compound	symmetry	system	functional	calculated minimum direct band gap [eV]	expt.
orthorhombic B2Al2P3As	Amm2	-	HSE06@PBE	1.302	-
orthorhombic ordered ZnS0.5Se0.5	Pmn21	-	revPBE	1.485	-
rocksalt LaN	-	+1.5% [110]/[001] shear strain	r2SCAN	0.224	-
SiO2	Pna21	+1.5% uniaxial strain along [001]	HSE06@PBE	7.375	unstrained SiO2 (P42/mnm): optical gap 8.75 eV (single crystal, 290 K, optical absorption threshold)
rhombohedral Li2Co3TaO8	R-3m	-	BLYP	1.143	-
tetragonal ordered In0.5Al0.5Sb	P-4m2	uniaxial [001] strain of +1.6%	PBE	0.179	-
GaAlAs2	Cm	-1% biaxial strain in the (001) plane	PBEsol	0.869	-
orthorhombic BiSbO4	Cmmm	uniaxial ε_[001] = +2.4%, ε⊥ = 0	GW (G0W0@PBE)	2.478	-
orthorhombic ordered In0.5Ga0.5N	Pna21	-	HSE06	1.753	In0.5Ga0.5N (alloy, wurtzite, P63mc): band gap 1.75 eV (film, 295 K, optical absorption)
orthorhombic ZrGeSi2O8	Cmm2	-	HSE06	4.338	-
InGaTe3	-	freestanding sheet	HSE03	0.651	-
tetragonal ordered Ba0.5Ca0.5TiO3	P4/mmm	uniaxial [110] strain of +1%	PBEsol	2.039	-
hexagonal ordered In0.5Ga0.5Se0.5Te0.5	P-6m2	-	PBE+D3(BJ)	0.228	-
tetragonal ordered W0.75Mo0.25O3	P4mm	-	LDA	0.197	-
CsLaNb2O7	P4/mmm	-	PW91	1.846	-
trigonal GaAl2N3	P3m1	biaxially strained by +2% in the (0001) plane	PBEsol	2.622	GaAl2N3 (alloy, P63mc): band gap 4.87 eV (film, optical transmittance and reflectance)
cubic RbZnF3	-	biaxially strained by +0.5% in the (111) plane	PW91	4.783	-
tetragonal PbTiO3	P4mm	-	LDA (VWN)	2.322	-
trigonal ordered Mg0.375Zn0.625O	P3m1	uniaxial [1-100] strain of +2%	HSE06@PBE	2.874	-
zinc-blende InP	F-43m	-1.5% uniaxial strain along [110]	HSE06@PBE	1.287	unstrained InP (F-43m): band gap 1.34 eV (298 K)
tetragonal YScN2	P4/mmm	uniaxial [110] strain of +0.8%	PBE0	1.699	-
monoclinic ordered W0.5Mo0.5O3	Pc	+2.4% [001]/[010] shear strain	HSE06@PBE	3.402	-
trigonal GeBiSb3Te7	P3m1	+1.5% (0001) biaxial strain, out-of-plane dimension fixed	rev-vdW-DF2	0.180	-
GaZrTaO6	P42nm	at 7.5 GPa	HSE06@PBE	4.372	-